BeZnSi<sub>2</sub>P<sub>4</sub> [I-4], (110) slab by r2SCAN => specific surface energy 1.1 J/m²
KCaCl3 [Pm-3m] by r2SCAN+rVV10 => bulk modulus B 29 GPa
Rb<sub>2</sub>TeSe<sub>2</sub> [Cmc2<sub>1</sub>] by r2SCAN+rVV10 => energy to release solid Se 0.62 eV per Se atom
HfTi3O8 [P2/c], (111) surface by r2SCAN+U => specific surface energy 1.1 J/m²
Ca<sub>2</sub>Zn<sub>3</sub>Sn<sub>6</sub> [Cmcm], (110) slab by r2SCAN => specific surface energy 0.7 J/m²
CdAs<sub>2</sub> [I4<sub>1</sub>22] by r2SCAN+rVV10 => bulk modulus B 48 GPa
Mn<sub>4</sub>Al<sub>5</sub> [P-3m1], spin polarisation off by r2SCAN => heat of formation 0.1 eV per atom
AcAs [Fm-3m] by r2SCAN => average volume per atom 33 Å^3/atom
SiAsSe3 [R-3] by diffusion Monte Carlo on cohesion (with LDA's fixed nodes) => cohesive energy E<sub>coh</sub> from diffusion quantum Monte Carlo 3.30 eV per atom
V<sub>2</sub>GeN [P6<sub>3</sub>/mmc] by r2SCAN => computed band-gap energy 0.0 eV; vs expt.: band gap = 0 eV (metallic, no gap)
CaFe3Ti4O12 [Im-3] by r2SCAN+U (remark: the magnetic order is undecided) => magnetic moment 0.6 μB/atom
AgAlS2 [P3m1] by derived from r2SCAN and from the RPA on the volume (on r2SCAN's orbitals) => contraction due to the RPA correction 0.3 %
MgSiF6 [R-3] by diffusion Monte Carlo on cohesion (with LDA's fixed nodes, against r2SCAN) => diffusion Monte Carlo correction to the cohesive energy 0.04 eV per atom
orthoferrite SmFeO<sub>3</sub> [Pnma], (121) slab by r2SCAN (remark: 4f levels left out) => valence band maximum below the vacuum level 5.3 eV
Zr<sub>2</sub>Ru<sub>5</sub>Si<sub>3</sub> [Cmc2<sub>1</sub>] by r2SCAN => heat of formation -0.7 eV per atom
V<sub>8</sub>Ga [R-3], (2-1-13) slab by r2SCAN => workfunction 4.6 eV
HgZn2Te2Se [Cmc21] by r2SCAN+rVV10 => average volume per atom 28 Å^3/atom
rock-salt ScSb [Fm-3m] by PBEsol => computed band-gap energy 0.0 eV
enargite Cu<sub>3</sub>AsS<sub>4</sub> by r2SCAN => magnetic moment 0.0 μB/atom
La<sub>2</sub>Co<sub>2</sub>O<sub>3</sub>Te<sub>2</sub> [I4/mmm] by the RPA on the spins' coupling (on r2SCAN+U's orbitals) => RPA energy gain of ferromagnetic over antiparallel alignment -28 meV per magnetic atom
FeB-type LaCu, (101) slab by r2SCAN => workfunction 2.4 eV
α-MnAs [P63/mmc], (10-10) surface by r2SCAN => workfunction 4.9 eV
LaIrO<sub>3</sub> [Pnma] by HSE06 => computed E<sub>g</sub>^dir 2.30 eV
Ca(SH)<sub>2</sub> [P-3m1], (0001) slab by r2SCAN => specific surface energy 0.1 J/m²
SmMn<sub>7</sub>O<sub>12</sub> [Im-3] by r2SCAN => density 5.91 g/cm3, decomposition energy ΔE<sub>d</sub> (compound minus competing phases) 24 meV per atom, N(E<sub>F</sub>) 0.16 per eV per atom
CuCdGaS<sub>3</sub> [Cm] by AMSET (on r2SCAN's bands) => μ<sub>n</sub> in the cell 461.2 cm2/V·s, hole mobility in the cell 39.5 cm2/V·s
K<sub>3</sub>AlH<sub>6</sub> [P2<sub>1</sub>/c] by r2SCAN => magnetic moment 0.0 μB/atom
CsLiLa<sub>2</sub>S<sub>4</sub> [Cmcm] by r2SCAN+rVV10 => heat of formation -2.2 eV per atom
CaSiP<sub>2</sub> [I-42d] by r2SCAN => average volume per atom 22 Å^3/atom
rock-salt ScSe [Fm-3m] by r2SCAN => average volume per atom 20 Å^3/atom; vs expt.: volume = 20.09 Å³/atom (diffraction)
Zr<sub>2</sub>TiC<sub>3</sub> [P-3m1] by r2SCAN => average volume per atom 12 Å^3/atom
anti-K2NiF4-type Ca<sub>4</sub>As<sub>2</sub>O by r2SCAN+rVV10 => density 3.46 g/cm3, decomposition energy ΔE<sub>d</sub> (compound minus competing phases) -54 meV per atom, energy of cohesion 4.53 eV per atom